Calculated properties

orthorhombic Au3Se2TaTe2 [No. 35], on the lattice of Ag3TaSe2Te2 by r2SCANh → computed smallest valence-to-conduction band gap at the same k-point 1.997 eV
orthorhombic GeSi [No. 51] by r2SCAN meta-GGA → computed smallest valence-to-conduction band gap at the same k-point 0.794 eV
orthorhombic TiSnO4 (titanium tin oxide) [No. 65], on the lattice of HfSnO4 by HSE06 hybrid DFT → computed smallest valence-to-conduction band gap at the same k-point 2.963 eV
cubic ZrMnCoGe (zirconium manganese cobalt germanide) [No. 216] by r2SCAN meta-GGA → computed smallest valence-to-conduction band gap at the same k-point 0.517 eV
rhombohedral In2Ga2AlP5 (indium gallium aluminum phosphide) [No. 160] by sX-LDA → computed smallest valence-to-conduction band gap at the same k-point 1.294 eV
trigonal Rb2LiIrI6 (rubidium lithium iridium iodide) [No. 164], at 4 GPa by r2SCAN meta-GGA → computed smallest valence-to-conduction band gap at the same k-point 1.466 eV
trigonal Cd2HgZn3Se6 (cadmium mercury zinc selenide) [No. 156], on the lattice of Cd2HgZn3S6 by ωB97X → computed smallest valence-to-conduction band gap at the same k-point 6.018 eV
orthorhombic Mg2PSb3 [No. 36] by r2SCAN+D4 → computed smallest valence-to-conduction band gap at the same k-point 0.575 eV
orthorhombic Rb4AuBr3 (rubidium gold bromide) [No. 65], on the lattice of Cs4AuBr3 by HSE06 hybrid DFT → computed smallest valence-to-conduction band gap at the same k-point 3.804 eV
triclinic F6HHfTl [No. 1] by HSE06 hybrid DFT → computed smallest valence-to-conduction band gap at the same k-point 7.062 eV
shcherbinaite (O5V2), +0.75% shear strain between [010] and [100] by revM11 → computed smallest valence-to-conduction band gap at the same k-point 9.621 eV [experiment: unstrained O5V2 (Pmmn): smallest direct gap 2.3 eV (powder, diffuse reflectance)]
CuAu-ordered CuInSe2, +1.5% biaxial strain in the (001) plane by HSE06 hybrid DFT → computed smallest valence-to-conduction band gap at the same k-point 0.576 eV [experiment: unstrained CuInSe2 (I-42d): band gap 1.04 eV (298 K)]
tetragonal Ba4PbO5 (barium lead oxide) [No. 79] by HISS+SOC → computed smallest valence-to-conduction band gap at the same k-point 4.179 eV
rhombohedral MgCdO2 (magnesium cadmium oxide) [No. 160], at 4 GPa by PBEsol0 → computed smallest valence-to-conduction band gap at the same k-point 2.818 eV
tetragonal KRb3Pt2H4 (potassium rubidium platinum hydride) [No. 115] by DFT-LDA → computed smallest valence-to-conduction band gap at the same k-point 1.803 eV
tetragonal Lu2CrO6 (lutetium chromium oxide) [No. 121] by DSH → computed smallest valence-to-conduction band gap at the same k-point 5.111 eV